Calculated properties

r²SCAN run on ordered BePbAs1.5P0.5 [R3m] (remark: doubtful: the cell and its end members may not have kept one structure) finished: energy relative to the composition-weighted average of BePbAs2 and BePbP2 in their R3m forms = 14.05 meV/atom
PBE run on Sn2Au4K [I4/mcm] finished: electronic DOS in a window of about ±0.4 eV centered on the Fermi energy = 0.349 states/eV per atom
PBE run on W3SiGe5 [Fmm2] finished: electronic DOS in a window of about ±0.4 eV centered on the Fermi energy = 0.256 states/eV per atom, energy relative to the composition-weighted average of WSi2 and WGe2 in their I4/mmm forms = 14.24 meV/atom
r²SCAN run on sanmartinite (WZnO4), (010)-oriented surface, d_slab = 11.4 Å finished: valence band maximum below the vacuum level = 7.45 eV
PET-MAD-S 1.6 (machine-learned potential) run on Al5Co2(001) [C2/m], d_slab = 11.9 Å finished: surface energy = 1.48 J/m2
PBEsol run on L10 NiCo(110) [P4/mmm], d_slab = 5.1 Å finished: magnetization M = 1.27 μB per atom
PBEsol run on SnGeSi(100) [Imm2], 4.1-Å-thick slab passivated with hydrogen finished: computed lowest direct band-gap energy E_dir = 1.792 eV
PBEsol run on ordered In0.2Ga0.6Al0.2P(11-20) [R3m], d_slab = 5.9 Å finished: surface energy = 0.87 J/m2
MACE-MPA-0 (machine-learned potential) run on MnCd2S3 [Imm2] finished: frequency of the lowest Γ-point optical mode (negative values denote imaginary frequencies) = 49.96 cm^-1
PBEsol run on ordered Si0.5Ge0.5O2 [C222_1] finished: hole effective mass (harmonic mean over directions) = 2.622 mₑ
HSE06@PBE run on α-TeO2(001), d_slab = 7.4 Å finished: valence band maximum below the vacuum level = 6.96 eV
PBEsol run on HfTiGe2O8 [P-1] finished: Hf–neighbour distance averaged over the 6 closest atoms = 2.056 angstrom
PBE0@PBE run on InGaO3 [R-3] finished: computed lowest direct band-gap energy E_dir = 4.231 eV; vs experiment: InGaO3 (β-Ga2O3 type, C2/m): band gap = 3.3 eV (approximate)
rev-vdW-DF2 run on SrBiS2F [P4/nmm], sheet, 2 layers finished: conduction band minimum below the vacuum level = 4.72 eV
MEAM (force field) run on hcp Co [P63/mmc], (0001) surface, 12.1 Å film finished: surface energy = 2.10 J/m2; vs experiment: Co (β (HCP), P63/mmc): mean surface energy = 2.1 J/m²
PBEsol run on BiNiP(100) [Pca2_1], d_slab = 9.0 Å finished: computed band gap = 0.00 eV
PBE+D3(BJ) run on NbScS2Se2 [P3m1] (remark: doubtful) finished: lattice parameter c = 11.53 angstrom
r²SCAN run on ordered Mg0.5Cd0.5Sn0.5Si0.5O3 [R3], neutral Mg monovacancy, periodic cell with 70 atoms finished: net spin magnetisation per cell = 2 μB, maximum site-projected spin moment = 0.120 μB
PET-OMat-S+D3(BJ) (machine-learned potential) run on WSSe [P-3m1], two-dimensional crystal, 1-layer-thick film finished: cleavage energy Ecl = 0.55 J/m2
r²SCAN run on SrSi2 [P4_132] finished: length of lattice vector a = 6.541 angstrom; vs experiment: a = 6.535 Å (diffraction)
PBE+D3(BJ) run on W3MoSe8 [Pmm2], As substituting for Se (site 1 of 4), 1 in 16 finished: length of lattice vector a = 3.289 angstrom, unit cell dimension b = 12.59 angstrom, lattice parameter c = 5.698 angstrom, average distance from the dopant site to its 3 nearest neighbors = 2.529 angstrom, change in average atomic volume = -0.845 %
optB88-vdW run on CuPt-ordered GaInAs2 [R3m], (11-20) surface, 8.3 Å film (remark: doubtful: it includes the strain energy of another functional's geometry) finished: surface energy = 0.58 J/m2
SevenNet-0 (machine-learned potential) run on Sn8AuPd [C2], neutral Sn monovacancy (site 1 of 2), relative to the pure elements, supercell of 30 atoms finished: defect formation energy = 0.34 eV
LDA run on GaAl4Sb5 [R3m], neutral Ga-on-Al antisite (site 2 of 4), 40-atom cell, from the pure elements (remark: doubtful: it includes the strain energy of another functional's geometry) finished: defect formation energy = 0.13 eV
PBE run on Ti2ZnSn [Pmmm], (110) surface, 9.5 Å film finished: electronic DOS in a window of about ±0.2 eV centered on the Fermi energy = 1.113 states/eV per atom
PBEsol run on PbIn [I-4m2] finished: electronic DOS in a window of about ±0.4 eV centered on the Fermi energy = 0.569 states/eV per atom
r²SCAN run on Ga2AlB3N6(010) [Cm], d_slab = 8.6 Å (remark: doubtful: the cells may differ in a second way, such as a distortion that only some of them made, so their differences needn't come from the stated change) finished: surface energy = 0.07 J/m2
rVV10 run on ordered Sn0.5Ge0.5Bi2Te4 [C2/m] finished: ΔHf = -0.22 eV/atom
SCAN run on alpha-quartz SiO2(0001) [P3_221], d_slab = 16.4 Å (remark: doubtful: it includes the strain energy of another functional's geometry) finished: surface energy = 2.51 J/m2; vs experiment: SiO2 (quartz, P3121): mean surface energy = 0.78 J/m² (powder)
HSE06@PBE run on ZnSn3O4, sheet (remark: doubtful) finished: valence band maximum below the vacuum level = 5.99 eV
PBEsol run on NbVN2 [P-6m2] finished: ΔHf = -1.32 eV/atom
PBEsol run on ordered HgSe0.5Te0.5 [R3m], Ga-on-Hg substitution (next to 3 Se and 1 Te), 1-in-14 replacement finished: substitution energy E_sub = -0.26 eV